Simulation summary

[PBEsol] SnGe9 [R3m], gallium dopant on a tin site, 1/4 substitution: length of lattice vector a = 4.050 Å, c = 49.98 Å, mean distance between the dopant and its 4 nearest neighbours = 2.429 Å, ΔV/V (per-atom volumes) = -1.465 %
[MACE-MPA-0 (machine-learned potential)] NiSi (nickel monosilicide) [Pmmn], (010) surface plane, film 6.5 angstroms in thickness (remark: doubtful): surface formation energy = 1.7 J/m^2
[r2SCAN] Zr5AlSn3 [P63/mcm]: length of lattice vector a = 8.709 Å, c = 5.902 Å, theoretical density = 7.190 g/cc, average nearest-neighbor distance = 2.880 Å, Al–neighbour distance averaged over the 8 closest atoms = 2.813 Å [lab value: a = 8.618, c = 5.866 Å (polycrystal, X-ray powder diffraction)]
[PBE+D3(BJ)] TiMoSe2Te2 [P3m1], neutral Se-on-Te antisite (next to 3 Mo), 24-atom cell, from the pure elements: formation enthalpy = -0.6 eV
[HSE06@PBE] alpha-lead(II) oxide, nanosheet, 2L: calculated electronic band gap = 2.9 eV [lab value: bulk PbO (litharge (α, tetragonal), P4/nmm): band gap 1.9 eV]
[MS2] ReWS4 [Pm], nanosheet, 2L: electronic density of states near the Fermi level (within about 0.2 eV) = 0.454 states/eV per atom
[LDA] Cu [Fm-3m]: length of lattice vector a = 3.525 Å [lab value: a = 3.61 Å (cubic)]
[LDA] GeSi4C4Sn [P3m1], neutral vacancy on the silicon sublattice (site 3 of 4), 30-atom cell, chemical potentials of the pure elements (remark: doubtful: it includes the strain energy of another functional's geometry): formation enthalpy = 4.2 eV
[HSE06@PBE] In2TeSe [P63mc], nanosheet, 1-layer: calculated electronic band gap = 1.8 eV
[PBE] FeB-type titanium monosilicide [Pnma]: electronic density of states near the Fermi level (within about 0.2 eV) = 0.286 states/eV per atom
[PBE] NaLiNb2O6 [R3], chlorine dopant on an oxygen site (site 1 of 2), 1/24 substitution: net μ_spin per cell = 1 μ_B, largest atomic spin magnetic moment = 0.373 μ_B
[PBEsol] CdAl(10-10) slab [R-3m], film 6.0 angstroms in thickness: surface formation energy = 0.8 J/m^2